Computed values

Formula	Space group	Case	Functional	Remark	Result	observed
B₈N₄AsP₃	R3m	-	DFT (PBEsol)	-	energy of mixing from B2NP and B2NAs in the R3m structure 5.805 meV/atom	-
tetragonal LaVO4	I41/amd	(110) surface, 7.9 Å film	DFT (r2SCAN)	-	electron affinity 4.12 eV	-
(101̄1) PdIr surface	R3̄m	4.7 Å film	r²SCAN+SOC	-	computed band gap 0.00 eV	-
FeB-type LaSi	-	-	DFT-LDA	-	volume 24.2 Å³/atom	volume 25.16 Å³/atom (diffraction)
(001) TaNb₂C₃ surface	I4/mmm	20.2 Å film	SCAN	-	density of states within about 0.2 eV of the Fermi level 0.313 states/eV per atom	-
MnSe	P63/mmc	(10-10) surface, 13.1 Å film	DFT-LDA	not the ground state	net moment 1.87 μB/atom	-
ZrSe₂	P2₁/c	Nb substitutional on Zr, 25% Nb	r²SCANh	-	net spin moment of the cell 1 μB; largest spin moment on one atom 0.904 μB	-
SnMoS₄	P6̄m2	Se substitutional on S (next to 3 Mo), 1 in 16	DFT-LDA	doubtful: it includes the strain energy of another functional's geometry	substitution energy 0.31 eV	-